Computed values

Crystal; Space group; Method; Remark; ΔEf [eV/atom]; observed
tetragonal CdZnGe₂Sb₄; I4̄, #82; DFT-r2SCAN; -; -0.03; -
orthorhombic TaNbRu₂; Imma, #74; TM; -; -0.27; -
orthorhombic Cu₂HgGeSe₂Te₂; Fmm2, #42; PET-MAD-S 1.6 (machine-learned potential); -; -0.21; -
Au3AgBi2; I4/mmm; DFT-PBEsol; -; 0.13; -
YInSe3; Pnma; MACE-MPA-0 (machine-learned potential); -; -1.12; -
tetragonal Sr₂Pd; I4/mmm, #139; rMS-RPBEl; -; -0.32; -
orthorhombic TiIr; Cmmm, #65; DFT-r2SCAN; -; -0.96; -
tetragonal platinum monogermanide; P4/nmm, #129; TM; -; -0.44; PtGe (Pnma): formation enthalpy -91 kJ/mol (by direct synthesis calorimetry)
rhombohedral Al₅P₂As₂Sb; R3m, #160; r²SCAN-L; -; -0.54; -
tetragonal SrGeP₂; I4̄2d, #122; vdW-DF-C09; doubtful: it includes the strain energy of another functional's geometry; -0.59; -
tetragonal ScNi₂P₂; I4/mmm, #139; PET-OMat-S (machine-learned potential); -; -0.95; -
tetragonal MgRu₂B₂; P4/mbm, #127; vdW-DF3-opt2; -; -0.23; -